Calculated properties

[PET-OMAD-S (machine-learned potential)] Zr4Al5B3 (#187): G_Hill = 82.89 GPa, VRH-averaged elastic modulus E = 205.3 GPa, highest zone-center phonon frequency of the computed cell = 620.7 cm-1, VRH Poisson's ratio = 0.238, v_L (polycrystal) = 6.997 km/s, polycrystalline transverse sound velocity = 4.101 km/s
[MACE-MPA-0 (machine-learned potential)] In2H2O2SeS (Pm): G_Hill = 10.91 GPa, VRH-averaged elastic modulus E = 29.95 GPa, highest zone-center phonon frequency of the computed cell = 3415 cm-1, InHOSe–InHOS mixing energy (P21/m endmembers as reference) = 7.322 meV/atom, VRH Poisson's ratio = 0.373, v_L (polycrystal) = 3.434 km/s
[SevenNet-l3i5 (machine-learned potential)] Ta2VCN2 (#40): G_Hill = 89.05 GPa, VRH-averaged elastic modulus E = 242.3 GPa, VRH Poisson's ratio = 0.361, v_L (polycrystal) = 5.995 km/s, polycrystalline transverse sound velocity = 2.799 km/s, elastic Debye temperature θ_D = 421.5 K
[PET-OMat-S (machine-learned potential)] Sc2N (I41/amd): G_Hill = 73.61 GPa, VRH-averaged elastic modulus E = 180.9 GPa, elastic constant C11 = 214.4 GPa, elastic constant C12 = 66.60 GPa, elastic constant C13 = 68.99 GPa, elastic constant C33 = 168.8 GPa
[PET-OMat-S+D3(BJ) (machine-learned potential)] Sr2CrNbO6 (#12) (remark: not the ground state): G_Hill = 74.47 GPa, VRH-averaged elastic modulus E = 194.0 GPa, VRH Poisson's ratio = 0.303, v_L (polycrystal) = 6.911 km/s, polycrystalline transverse sound velocity = 3.676 km/s, elastic Debye temperature θ_D = 526.4 K
[SevenNet-l3i5 (machine-learned potential)] TiNiPt3 (#8): G_Hill = 54.92 GPa, VRH-averaged elastic modulus E = 152.0 GPa, highest zone-center phonon frequency of the computed cell = 206.6 cm-1, TiNi4–TiPt4 mixing energy (I4/m endmembers as reference) = -16.05 meV/atom, VRH Poisson's ratio = 0.384, v_L (polycrystal) = 4.315 km/s
[r2SCAN] α-CuInSe2: G_Hill = 23.14 GPa, VRH-averaged elastic modulus E = 61.71 GPa, elastic constant C11 = 79.90 GPa, elastic constant C12 = 52.73 GPa, elastic constant C13 = 52.52 GPa, elastic constant C33 = 79.84 GPa [lab value: shear modulus 21.81 GPa (polycrystal, 295 K, from pulse-echo speeds of sound), Young's modulus 68.8 GPa (chalcopyrite, ultrasound)]
[PET-OMat-S (machine-learned potential)] TaZr3CN3 (P4mm): G_Hill = 140.6 GPa, VRH-averaged elastic modulus E = 355.0 GPa, elastic constant C11 = 427.4 GPa, elastic constant C12 = 212.9 GPa, elastic constant C13 = 112.9 GPa, elastic constant C33 = 508.6 GPa
[MACE-MPA-0 (machine-learned potential)] BaZnGe3 (#107): G_Hill = 18.32 GPa, VRH-averaged elastic modulus E = 49.23 GPa, elastic constant C11 = 74.31 GPa, elastic constant C12 = 49.86 GPa, elastic constant C13 = 40.00 GPa, elastic constant C33 = 66.98 GPa
[r2SCAN] monoclinic Ag2CO3, under 8 GPa pressure: G_Hill = 25.20 GPa, VRH-averaged elastic modulus E = 70.71 GPa, VRH Poisson's ratio = 0.403, v_L (polycrystal) = 4.768 km/s, polycrystalline transverse sound velocity = 1.924 km/s
[PET-OMat-S (machine-learned potential)] Ag10PtAu (#69): G_Hill = 25.68 GPa, VRH-averaged elastic modulus E = 70.83 GPa, highest zone-center phonon frequency of the computed cell = 159.2 cm-1, Ag5Pt–Ag5Au mixing energy (Pmmm endmembers as reference) = -3.300 meV/atom, VRH Poisson's ratio = 0.379, v_L (polycrystal) = 3.373 km/s
[PET-MAD-S 1.6+D3(BJ) (machine-learned potential)] Sb2Se3S (Cm): G_Hill = 12.96 GPa, VRH-averaged elastic modulus E = 32.85 GPa, highest zone-center phonon frequency of the computed cell = 317.5 cm-1, SbSe2–SbS2 mixing energy (C2/m endmembers as reference) = -5.553 meV/atom, VRH Poisson's ratio = 0.267